FePd2PtNi4 in Pmmm by HSE06 → computed bandgap 0.0 eV
K2NbCl2Br4 in C2/m, at 0.5 GPa by MS-B86bl → average DOS within approximately ±0.2 eV of the Fermi level 1.012 states/eV per atom
Cr₂OSBr₂ in Pmmn, under 1 GPa by PBEsol+DMFT → largest screened d-shell local moment in the paramagnetic phase 3.084 Bohr magnetons, max. d-shell μ_inst 3.261 Bohr magnetons
ordered SnAs₀.₇₅P₀.₂₅ in Pm3̄m by TM → computed bandgap 0.0 eV
Pd₅Cu₂Sb in I4/mmm by LDA → computed bandgap 0.0 eV
NbCo₄Al₃ in I4/mmm by SevenNet-l3i5 (machine-learned potential) → bulk modulus B 191 GPa
NbCu₂ in I4/mmm by MACE-MPA-0 (machine-learned potential) → formation enthalpy 0.0 eV atom⁻¹
rock-salt GaAs by r²SCAN → volume 19 Å^3/atom [experiment: GaAs (F-43m): volume 22.59 Å³/atom (diffraction)]